With PBE0, we obtain for cubic double perovskite Ba2YbTaO6 a local spin moment on Yb of 0.98 μ_B. Calculations on Er2CdS4 spinel with r²SCAN+rVV10 yield a length of lattice vector a of 11.109 Å. Experimentally, Er2CdS4 (Fd-3m) has a = 11.118 Å (X-ray powder diffraction). Calculations on SrAuSi3 (No. 107) with optB86b-vdW yield a formation enthalpy of -0.4 eV atom⁻¹. Calculations on La2O2(SO4) (No. 15) with B3LYP yield a volume of 14 Å³/atom. Calculations on Ni (Fm-3m) with vdW-DF3-opt2 yield a v_L of 6.12 km s⁻¹, a shear-wave speed of 3.30 km s⁻¹ and a T_D of 493 K. In experiments on it, the longitudinal speed of sound is 6040 m/s (298 K), the transverse speed of sound is 3 km/s (approximate) and the Debye temperature is 390 K (295 K). Calculations on α-Ti3SiC2 with HSE06 hybrid DFT yield a length of lattice vector a of 3.048 Å and a unit-cell parameter c of 17.608 Å. Experiment gives it a = 3.058, c = 17.623 Å (diffraction). With PBE0, we obtain for Ba3V4O13 (No. 15) (remark: of the electrons alone, at long wavelengths) a real part of the refractive index of 1.77 and a linear birefringence of 0.0424. Calculations on wurtzite-stannite Cu2CdSiS4 with optB88-vdW yield a volume of 20 Å³/atom. Experimentally, Cu2CdSiS4 (Pmn21) has a volume of 19.24 Å³/atom (diffraction). Calculations on GdFeO3-type BaZrS3 with r2SCAN meta-GGA yield a volume of 25 Å³/atom. With rev-vdW-DF2, we obtain for K2Hg3Sn2S8 (Aea2) a formation enthalpy of -0.6 eV atom⁻¹. Calculations on BaMnO3 (No. 186) with DFT (PBE) yield a calculated VBM–CBM gap of 2.0 eV. With HSEsol, we obtain for huntite-type YAl3(BO3)4 a length of lattice vector a of 9.231 Å and a unit-cell parameter c of 7.163 Å. In experiments on it, a = 9.295 Å.